Simulation summary

With HISS, we obtain for CaLa6Te8 (calcium lanthanum telluride) [I4/mmm, no. 139] (remark: doubtful) a density of states within about 0.4 eV of the Fermi level of 0.332 states/eV per atom.
With SOGGA, we obtain for a (100) slab of intermetallic MgLaSn [I4/mmm, no. 139] (4.5 Å thick film) (remark: doubtful: it includes the strain energy of another functional's geometry) a surface energy of 1.1 J/m².
Calculations on the (001) surface of SrIr4Ga2Ge4 [I-42m] (4.5 Å film) with PBEsol yield a work function of 4.8 eV.
Calculations on a rhodium-on-germanium substitution (RhGe) in A15 triniobium germanide [Pm-3n, no. 223] (12.5% Rh substitution) with r2SCAN yield a density of states within about 0.4 eV of the Fermi level of 0.934 states/eV per atom.
With HSE06, we obtain for a (10-10) slab of Mg3PtGa3Ge2 (magnesium platinum gallium germanide) [P-62m, no. 189] (17.5 Å thick film) (remark: doubtful: it includes the strain energy of another functional's geometry) a surface energy of 0.8 J/m².
Calculations on intermetallic Rh5Cu [C2/m, no. 12] with vdW-DF3-opt2 (remark: doubtful: it includes the strain energy of another functional's geometry) yield an energy of formation of 0.1 eV per atom.
With DSH, we obtain for BeO (beryllium monoxide) [P63/m, no. 176] a theoretical widest gap near the Fermi level of 10.57 eV and a theoretical gap between filled and empty levels of 10.57 eV. Experimentally, BeO (wurtzite, P63mc) has a band gap of 10.6 eV.
With HSE06, we obtain for a (10-10) slab of intermetallic ScAgGa [P-62m, no. 189] (19.2 Å thick film) (remark: doubtful) a density of states within about 0.2 eV of the Fermi level of 0.346 states/eV per atom.
Calculations on MgNi4P2 [R-3m] with PET-OMat-S (machine-learned potential) yield a bulk modulus of 115 GPa.
Calculations on a strontium-on-indium substitution (SrIn) in roquesite (copper indium disulfide) (substituted fraction x = 1/8) with r2SCAN yield a substitution energy of -1.6 eV.
With SevenNet-0 (machine-learned potential), we obtain for intermetallic AuCu5Sn6 [P-3m1, no. 164] an elastic constant C44 of 25.89 GPa and a Poisson's ratio (Hill average) of 0.402.
With HSE06, we obtain for a (10-10) slab of intermetallic Sc4AgCu2Ga [R-3m, no. 166] (6.7 Å thick film) (remark: doubtful: it includes the strain energy of another functional's geometry) a surface energy of 1.5 J/m².
Calculations on a neutral vacancy on the selenium sublattice (VSe) in ZnNaSeH [R-3m, no. 166] (32-atom supercell, elemental reference states) with r2SCAN yield a defect formation energy of 4.0 eV.
Calculations on Hf substituting for Ti (8-fold site) in Ti5NiSb3 [P63/mcm] (1 in 20) with r2SCAN+SOC yield a density of states within about 0.4 eV of the Fermi level of 0.720 states/eV per atom.
Calculations on a (100) slab of In2STe2 [Imm2, no. 44] (8.7 Å thick film) with r2SCAN+D4 yield an electron affinity of 4.0 eV.
Calculations on SrRhZn [Pnma] with HSE06 yield a density of states within about 0.4 eV of the Fermi level of 0.358 states/eV per atom.